Calculated properties

## hcp Ba
r²SCAN+D3(BJ) results
volume: 63.6 Å³/atom
measured: Ba (Im-3m): volume 63.44 Å³/atom (300 K, diffraction)

## rhombohedral CaScSe₂ in R3̄m
MACE-MPA-0 (machine-learned potential) results
volume: 23.1 Å³/atom